formula; space group; case; theory; remark; result; experiment
Ba2CeMoS6; P4/mmm; -; DFT-PBEsol; -; "lattice constant a 5.019 Å; lattice constant c 9.970 Å; density 4.648 g/cm³; mean distance to the nearest neighbour 2.646 Å"; -
Cd3HgZnTe5; Cm; -; MACE-MPA-0 (machine-learned potential); -; "shear modulus (Hill average) 13.71 GPa; Young's modulus (Hill average) 36.48 GPa; Poisson's ratio (Hill average) 0.331; longitudinal speed of sound in a polycrystal 3.047 km/s; transverse speed of sound in a polycrystal 1.532 km/s; elastic Debye temperature 155.9 K"; -
TiMoCu4; F-43m; -; DFT-PBEsol; -; net moment 0.08 μB per atom; -
HfNb2N3; P2/m; at 10 GPa; DFT-r2SCAN; -; "longest distance from Hf to its first shell of neighbours 2.216 Å; change in volume -3.028 %"; -
CoPtAl2; P4/mmm; +1% biaxial strain in the (001) plane; optB86b-vdW; -; "density of states within about 0.2 eV of the Fermi level 0.368 states/eV per atom; mean Fermi velocity 6.113 10⁵ m/s; spin polarisation near the Fermi level 19.49 %; largest spin moment on one atom 0.745 μB"; -
AgNiAl; R3m; -; DFT-r2SCAN; -; "density of states within about 0.2 eV of the Fermi level 0.470 states/eV per atom; mean Fermi velocity 5.394 10⁵ m/s"; -
PbSnNF; -; 2D sheet, under an in-plane biaxial strain of +2.4%; DFT-PBEsol; -; "mean distance to the nearest neighbour 2.302 Å; height between the outermost atoms 2.446 Å; shortest distance from Pb to its first shell of neighbours 2.396 Å; longest distance from Pb to its first shell of neighbours 2.417 Å"; -
TaW2Co8Ni; Pmm2; -; DFT-PBE; -; volume 11.8 Å³ per atom; -
rock-salt GeS; Fm-3m; -; HSEsol; doubtful: the step to a band edge, which was taken from another method's bands, may not hold here; calculated band gap 0.00 eV; GeS (orthorhombic, Pnma): band gap 1.65 eV (direct)
CdCl2-type NiCl2; R-3m; -; r2SCAN+rVV10; without LO-TO splitting; top optical phonon 277 cm⁻¹; -
Fe2Co3Ni3; P-4m2; -; DFT-PBE; -; "density 8.674 g/cm³; mean distance to the nearest neighbour 2.490 Å; lattice constant a 3.565 Å; lattice constant c 6.997 Å; mean distance from the Co site to its 12 nearest neighbours 2.505 Å"; -
wurtzite InAs; P63mc; -; DFT-PBEsol; -; bulk modulus 55 GPa; InAs (zincblende, F-43m): bulk modulus 57.9 GPa
Ti3WC4; Pm-3m; -; DFT-PBEsol; -; energy of formation -0.76 eV per atom; -
HfPt6Si6; P6/mmm; -; PET-OMat-S (machine-learned potential); -; volume 15.7 Å³ per atom; -
Au3Pd5Sn8; Pm; -; DFT-PBE; doubtful: it includes the strain energy of another functional's geometry; energy of formation -0.29 eV per atom; -
ordered Si0.75Ge0.25O2; P2; -; LAK; -; volume 8.1 Å³ per atom; -
AlCu; R-3m; +1% uniaxial deformation along [0001]; AM05; -; "density of states within about 0.2 eV of the Fermi level 0.331 states/eV per atom; mean Fermi velocity 9.222 10⁵ m/s"; -
La2ScAlO6; C2/m; under biaxial strain of +3% in the (100) plane, other dimensions fixed; DFT-r2SCAN; -; "hole mass (harmonic mean over directions) 1.559 m_e; energy relative to the unstrained cell 27.51 meV/atom; mean in-plane stress, positive in tension 11.72 GPa"; -
2H-SiC; P63mc; started as wurtzite; MACE-MPA-0 (machine-learned potential); -; energy relative to the R3m structure 6.77 meV/atom; -
stishovite (SiO2); -; -; DFT (LDA); -; calculated smallest direct gap 5.580 eV; optical gap 8.75 eV (single crystal, 290 K, optical absorption threshold)
CdFeO2; P4/mmm; lattice fixed to that of MgCdO2; DFT-PBE; -; "density of states within about 0.2 eV of the Fermi level 0.866 states/eV per atom; mean Fermi velocity 1.448 10⁵ m/s; spin polarisation near the Fermi level -98.17 %; largest spin moment on one atom 3.536 μB"; -
Y3Sc2InP6; P3m1; -; PET-OMAD-S (machine-learned potential); without LO-TO splitting; top optical phonon 336 cm⁻¹; -
LaOBiTe2; P4/nmm; -; PBE+D3(BJ); doubtful; mean electron mass 0.17 electron masses; -
Ni3Cu3Sn2; Pm; -; PET-OMat-S (machine-learned potential); -; "shear modulus (Hill average) 43.81 GPa; Young's modulus (Hill average) 118.8 GPa; Poisson's ratio (Hill average) 0.356; longitudinal speed of sound in a polycrystal 4.599 km/s; transverse speed of sound in a polycrystal 2.177 km/s; elastic Debye temperature 305.8 K"; -
Hf4Zr2NbN7; C2/m; -; DFT (LDA); -; density of states within about 0.4 eV of the Fermi level 0.331 states/eV per atom; -
cubic perovskite GeTiO3; -; -; DFT-PBE; -; volume 11.7 Å³ per atom; -
L12 Ni3Fe; -; -; DFT-PBE; -; volume 11.1 Å³ per atom; volume 11.14 Å³/atom (diffraction)
Sb6C5O5; Cm; -; HSEsol; -; calculated smallest direct gap 0.624 eV; -
Li2BiNbO6; R-3; -; PET-OMAD-S (machine-learned potential); -; volume 11.2 Å³ per atom; -
rock-salt ZrN; Fm-3m; -; DFT (LDA); -; volume 11.5 Å³ per atom; volume 11.99 Å³/atom (diffraction)
Hf2ZrTiO8; P2; -; DFT (LDA); doubtful; hole mass (harmonic mean over directions) 2.856 m_e; -
Zn4CoGaO7; P63/mmc; -; PBE+U; -; volume 11.7 Å³ per atom; -